scheelite-type lead molybdate / a Pourbaix diagram (r²SCAN, with tabulated energies of ions and oxides) / maximum percentage of non-O, non-H atoms lost to dissolution or gas evolution over pH 5 to 9 and potentials of 0.6 to 1 V: 0.0 % / volume of O-bearing solid decomposition products relative to the original material where it is least stable (pH 5 to 9, 0.6 to 1 V): 0.0 / maximum Pourbaix decomposition energy over pH 5 to 9 and 0.6 to 1 V: 0.00 eV per atom / decimal logarithm of the peak solubility in mol/kg for 5 ≤ pH ≤ 9 and 0.6 V ≤ E ≤ 1 V: -7.8